Q: What does r2SCAN give for NaThCuS3 (No. 63)?
A: The theoretical bandgap is 2.18 eV.

Q: What does LAK give for zinc-blende GaN (F-43m) (at 4.5 GPa)?
A: The theoretical bandgap is 2.49 eV.
In experiments on GaN (zincblende, F-43m) at ambient pressure, the band gap is 3.3 eV (0 K, direct).

Q: What does HSE06 give for 1T-HfSe2 (P-3m1)?
A: The theoretical bandgap is 0.93 eV.
Experimentally, it has a band gap of 1.13 eV (n-type).

Task: estimate the rSCAN result for CdSiN2 (No. 160).
Answer: theoretical bandgap 0.00 eV

Q: What does PBE give for GaAl5N5P (No. 156)?
A: The theoretical bandgap is 0.00 eV.

Task: estimate the r2SCAN result for ordered In0.375Al0.625N (No. 8).
Answer: theoretical bandgap 1.86 eV

Q: What does r2SCAN+D3(BJ) give for GaAl2As2P (No. 8)?
A: The theoretical bandgap is 1.74 eV.

Q: What does LDA give for WVS2Se2 (No. 156) (1.5 GPa)?
A: The theoretical bandgap is 0.00 eV.

Task: estimate the PBE result for phenacite-type Ge3N4 (+2% [0001] uniaxial strain).
Answer: theoretical bandgap 1.73 eV

Q: What does LDA give for CoPtPdMn (No. 47) (-0.8% [010] uniaxial strain)?
A: The theoretical bandgap is 0.00 eV.

Q: What does HSE06 give for cubic perovskite SrSnO3 (3 GPa)?
A: The theoretical bandgap is 2.49 eV.
In the lab, SrSnO3 (Pnma) at ambient pressure shows a band gap of 4.1 eV.

Task: estimate the WC result for FeO (Fm-3m) (+1.6% biaxial strain in the (111) plane).
Answer: theoretical bandgap 0.00 eV